DFT results

- Ta4SbAs7 in P1: GGA-PBEsol theoretical band gap 0.00 eV
- ordered InSn0.5Ge0.5Se2 in #10: mBEEF theoretical band gap 0.00 eV
- SrC2-II: GW (G₀W₀@r2SCAN) theoretical band gap 4.31 eV
- CaClI in C2/m, +1.5% uniaxial strain along [001]: GW (G₀W₀@HSE06) (remark: doubtful: the step to a band edge, which was taken from another method's bands, may not hold here) theoretical band gap 6.54 eV
- AlYLaAg in #216: HISS theoretical band gap 0.00 eV
- Al4SiC4 in #186, +1.5% equibiaxial strain in (0001), other strain components zero: HSE theoretical band gap 1.94 eV; vs measured: unstrained Al4SiC4 (hexagonal, P63mc): band gap = 2.4 eV (single crystal, UV-Vis-NIR transmittance)
- AuRbH2I4 in #23, lattice fixed to that of RbAgH2I4: GGA-PBEsol theoretical band gap 2.21 eV
- Lu3Se2SF3 in R32: r2SCAN+SOC theoretical band gap 2.07 eV
- RuMgTe in #216: GGA-PBEsol theoretical band gap 0.00 eV
- TlSbTeO6 in #149: MS2 theoretical band gap 2.31 eV
- Mn6N in #162, (0001) in-plane biaxial strain of -0.8%: PBEsol+DMFT theoretical band gap 0.00 eV
- AuMgNaF6 in #149: GGA-PBEsol (remark: doubtful: the cells may be in different spin or electronic states, so their differences needn't come from the stated change) theoretical band gap 0.00 eV